Li2AgSn2 (I41/amd): calculated and measured properties

Lattice constant a. Calculations give 4.551 Å with DFT (PBEsol). In the lab it is 4.563 Å (single crystal, single-crystal X-ray diffraction).

Lattice constant c. Calculations give 19.8 Å with DFT (PBEsol). Measurements give 20.182 Å (single crystal, single-crystal X-ray diffraction).